strontianite (SrCO3) (Pnma): theory against experiment

Highest zone-center phonon (calculated without LO-TO splitting). Calculations give 1558 cm⁻¹ with r²SCAN and 1541 cm⁻¹ with PBEsol. Measurements give 1546 cm⁻¹ (298 K, Raman spectroscopy).

Lattice thermal conductivity at 300 K. Calculations give 3.5 W/(m K) with r²SCAN, 3.51 W/(m K) with Boltzmann equation in r²SCAN and 2.52 W/(m K) with Boltzmann equation in the hybrid HSE06, by the Boltzmann equation in HSE06. Measurements give 1.34 W/(m K) (thermal conductivity, polycrystal, 99% dense, 304 K, steady state).

Bulk modulus. Calculations give 66.1 GPa with r²SCANh, 62.8 GPa with HSE06+D3, Reuss's bound, as under hydrostatic pressure, 61.1 GPa with PBE0, 58.3 GPa with AM05, 60.9 GPa with HSE06, 63.3 GPa with PBEsol, 64 GPa with r²SCAN+D3, Reuss's bound, as under hydrostatic pressure, 49.3 GPa with PET-OMat, Reuss's bound at 300 K, on a structure that the potential relaxed and DFT didn't, 56.7 GPa with PBE, 55.6 GPa with AM05, Reuss's bound, as under hydrostatic pressure, 63.9 GPa with r²SCAN0, Reuss's bound, as under hydrostatic pressure, 63.1 GPa with rev-vdW-DF2, 61.1 GPa with PBE+D3 and 73 GPa with LDA. Measurements give 62 GPa (powder, high-pressure X-ray diffraction).